First-principles data

Q: What does r2SCAN meta-GGA give for a neutral silicon vacancy defect (next to 2 Ir and 7 Ti) in titanium iridium silicide (Ti3Ir2Si3) (Cmcm, orthorhombic) (48-atom cell)?
A: The avg. 1NN radial relaxation around the defect (+ outward, − inward) is -0.024 angstrom and the largest displacement of a host atom is 0.332 angstrom.

Task: estimate the DFT (PBEsol) result for gallium bismuth antimonide (Ga4BiSb3) (P-43m, cubic).
Answer: V/N 29.3 Å³/atom

Task: estimate the DFT (PBEsol) result for the (100) surface plane of UBi2 (uranium dibismuthide) (P4/nmm, tetragonal) (8.8 Å film) (remark: not the ground state).
Answer: average DOS within approximately ±0.2 eV of the Fermi level 2.679 states/eV per atom, spin polarization near EF 76.49 % and maximum atom-resolved spin moment 2.272 μB

Task: estimate the DFT (PBEsol) result for a slab model of the (0001) surface of Ta-Rh compound TaRh3 (about 11 Å thick).
Answer: average DOS within approximately ±0.2 eV of the Fermi level 0.966 states/eV per atom

Task: estimate the r2SCAN meta-GGA result for Sn2Mg2Li4SeS7 (P1, triclinic).
Answer: density ρ 2.823 g/cm³, average nearest-neighbor distance 2.421 angstrom, a-axis length 6.483 angstrom, unit-cell edge length b 6.919 angstrom, c-axis length 8.094 angstrom and average distance from S to its 4 nearest neighbors 2.438 angstrom

Q: What does HSE06 hybrid DFT give for gadolinium nickel aluminum germanide (GdNiAl4Ge2) (R-3m, rhombohedral)?
A: The average DOS within approximately ±0.4 eV of the Fermi level is 0.182 states/eV per atom and the maximum atom-resolved spin moment is 7.090 μB.

Q: What does SevenNet-0 (machine-learned potential) give for rubidium lithium tin chloride (RbLiSnCl6) (P312, trigonal)?
A: The wavenumber of the lowest-lying optical phonon at the Brillouin zone centre (negative if imaginary) is 49.56 cm-1.

Q: What does TM give for the (101) surface plane of Pt-Ga compound Pt3Ga (I4/mcm, tetragonal) (9.0 Å film)?
A: The average DOS within approximately ±0.2 eV of the Fermi level is 0.716 states/eV per atom.

Q: What does DFT (PBEsol) give for the Ru-Rh-Co compound RuRh2Co (P4/mmm, tetragonal)?
A: The a-axis length is 2.649 angstrom, the c-axis length is 7.288 angstrom, the density ρ is 11.88 g/cm³, the average nearest-neighbor distance is 2.593 angstrom and the smallest interatomic separation is 2.574 angstrom.

Q: What does HSE12 give for the (100) surface plane of scandium selenide (Sc2Se) (Pnma, orthorhombic) (3.6 Å film) (remark: doubtful)?
A: The theoretical minimum direct band gap is 0.495 eV.

Q: What does SevenNet-0 (machine-learned potential) give for Tl2MnCl2Br4 (I4/mmm) (remark: without LO-TO splitting)?
A: The highest optical phonon frequency at Γ is 383 cm-1.

Q: What does HSE06 hybrid DFT give for PbB2ZrO6 (R-3, rhombohedral)?
A: The theoretical largest spacing between adjacent energy levels near the Fermi level is 5.440 eV and the theoretical highest occupied to lowest unoccupied eigenvalue gap is 5.440 eV.

Q: What does r2SCAN meta-GGA give for the (100) surface plane of Ge11C (C2, monoclinic) (4.1 Å film)?
A: The γ_surf is 0.56 J m-2.

Task: estimate the PET-OMAD-S (machine-learned potential) result for a neutral Mo-on-Sn antisite (3-fold site) in MoSn3S4Te4 (Cm) (24-atom cell, from the pure elements).
Answer: E_form -0.66 eV

Task: estimate the DFT (PBEsol) result for NbSe2 (niobium(IV) selenide) (P-6m2, hexagonal).
Answer: average DOS within approximately ±0.4 eV of the Fermi level 0.750 states/eV per atom

Task: estimate the DFT-LDA result for niobium vanadium sulfide (Nb2VS6) (Cm, monoclinic).
Answer: magnetization M 0.00 μB/atom

Q: What does HSE12s+SOC give for a neutral H interstitial in MgTa3B8 (P6/mmm) (48-atom cell)?
A: The average DOS within approximately ±0.4 eV of the Fermi level is 0.186 states/eV per atom.

Task: estimate the DFT (PBEsol) result for the (001) surface plane of potassium cadmium tin sulfide (K2CdSnS4) (I-42m, tetragonal) (13.4 Å film).
Answer: theoretical minimum direct band gap 0.427 eV

Task: estimate the HISS result for indium gallium aluminum phosphide (InGaAlP3) (Cmc2_1, orthorhombic).
Answer: theoretical minimum direct band gap 2.580 eV and orientationally averaged effective hole mass (harmonic average) 0.338 m_0

Task: estimate the DFT (PBEsol) result for a neutral scandium vacancy defect (site 2 of 3) in Sc5AsSe4 (Immm, orthorhombic) (30-atom cell).
Answer: average DOS within approximately ±0.4 eV of the Fermi level 0.477 states/eV per atom

Task: estimate the HSE06 hybrid DFT result for a (100) film of Y2Au2Pb (about 8 Å thick).
Answer: theoretical energy gap 0.00 eV

Q: What does DFT (PBEsol) give for the (11-20) surface of NaSmTe2 (R-3m) (9.0 Å film)?
A: The γ_surf is 0.55 J m-2.

Q: What does r2SCAN meta-GGA give for a niobium-on-tantalum substitution in tantalum tungsten vanadium sulfide (Ta2WVS8) (P-6m2, hexagonal) (1 in 6) (remark: doubtful: it includes the strain energy of another functional's geometry)?
A: The substitution energy E_sub is -0.03 eV.

Q: What does r2SCAN+rVV10 give for GaAg2BO4 (I-4, tetragonal)?
A: The V/N is 11.1 Å³/atom.

Task: estimate the r2SCAN meta-GGA result for MnAlGe (manganese aluminum germanide) (I4mm, tetragonal).
Answer: V/N 12.8 Å³/atom
Experimentally, MnAlGe (P4/nmm) has a volume of 15.15 Å³/atom (diffraction).

Task: estimate the r2SCAN meta-GGA result for a sulfur-on-oxygen substitution in BaWO4 (barium tungsten oxide) (C2/c, monoclinic) (1 in 16).
Answer: theoretical largest spacing between adjacent energy levels near the Fermi level 3.859 eV and theoretical highest occupied to lowest unoccupied eigenvalue gap 3.859 eV

Task: estimate the r2SCAN meta-GGA result for the (10-11) surface plane of Rh-Sn compound Rh3Sn4 (R-3m, rhombohedral) (7.0 Å film).
Answer: workfunction 4.43 eV

Q: What does HSE06 hybrid DFT give for the (100) surface plane of HgC4N2H4Br2 (C2/m, monoclinic) (11.9 Å film) (remark: doubtful: this method may have relaxed the cell to another structure than the given one)?
A: The theoretical minimum direct band gap is 4.090 eV.

Task: estimate the PET-OMat-S (machine-learned potential) result for Fe2Co3Pt2 (C2/m).
Answer: incompressibility 134 GPa

Task: estimate the HISS result for CoAs2O6 (P-31m) (remark: not the ground state).
Answer: maximum atom-resolved spin moment 2.775 μB
Measurements on CoAs2O6 (P-31m) find an ordered moment of 2.66 μB (for Co, low-temperature neutron powder diffraction).

Task: estimate the DFT (PBEsol) result for the La-Ce-In compound La2CeIn2 (Immm, orthorhombic).
Answer: average distance from Ce to its 9 nearest neighbors 3.502 angstrom

Task: estimate the DFT-LDA result for VFeSb (P63/mmc) (remark: doubtful).
Answer: magnetization M 0.00 μB/atom